DFT results

| Crystal | Space group | Case | Method | Remark | Result | measured |
|---|---|---|---|---|---|---|
| TaVC2 | P3m1 | - | PBE | - | density 8.438 g/cm³; mean distance to the nearest neighbour 2.017 Å; lattice constant a 3.401 Å; lattice constant c 15.08 Å; mean distance from the V site to its 4 nearest neighbours 1.988 Å | - |
| GeSi2N4 | Pm | - | LAK | - | calculated band gap 4.4 eV | - |
| Ni8CO | P4/mmm | FM | r²SCAN | doubtful | volume 10 Å³ per atom | - |
| ordered Ba0.5Sr0.5Cd2As2 | P-3m1 | under an applied pressure of 1 GPa | PBE | doubtful: the gap is so narrow that the bands may be inverted | mean electron effective mass 0.03 electron masses | - |
| PtNiCu3 | R3m | +2% (0001) biaxial strain | PBEsol | - | volume 12 Å³ per atom | - |
| hafnium silicate (HfSiO4) | Cmmm | under an applied pressure of 3 GPa | PBEsol | - | calculated band gap 1.9 eV | HfSiO4 (amorphous) at ambient pressure: band gap = 6.0 eV |
| InBSb2 | P-4m2 | - | PBE | - | bulk modulus 55 GPa | - |
| ZrHf2Nb2N5 | R3m | on the lattice of ZrTi2Nb2N5 | r2SCAN+rVV10 | doubtful | density of states within about 0.2 eV of the Fermi level 0.313 states/eV per atom | - |
| lithium niobate (LiNbO3) | Pna2_1 | - | PBE | doubtful: it includes the strain energy of another functional's geometry | formation energy -2.5 eV per atom | LiNbO3 (rhombohedral, R3c): formation enthalpy = -1342 kJ/mol (powder, 298 K, oxide melt solution calorimetry with thermochemical cycle) |
| Sc3Ga2AlN6 | Cm | +0.8% (100) biaxial strain | PBE | - | hole mass (harmonic mean over directions) 0.824 m_e; energy relative to the unstrained cell 1.545 meV/atom; mean in-plane stress, positive in tension 2.398 GPa | - |
| AlSnTe2 | P4/mmm | - | r²SCAN | without LO-TO splitting | highest zone-center phonon frequency 98 cm⁻¹ | - |
| ZrNbTa2Si4 | Pmmm | - | r²SCAN | - | density of states within about 0.2 eV of the Fermi level 0.401 states/eV per atom | - |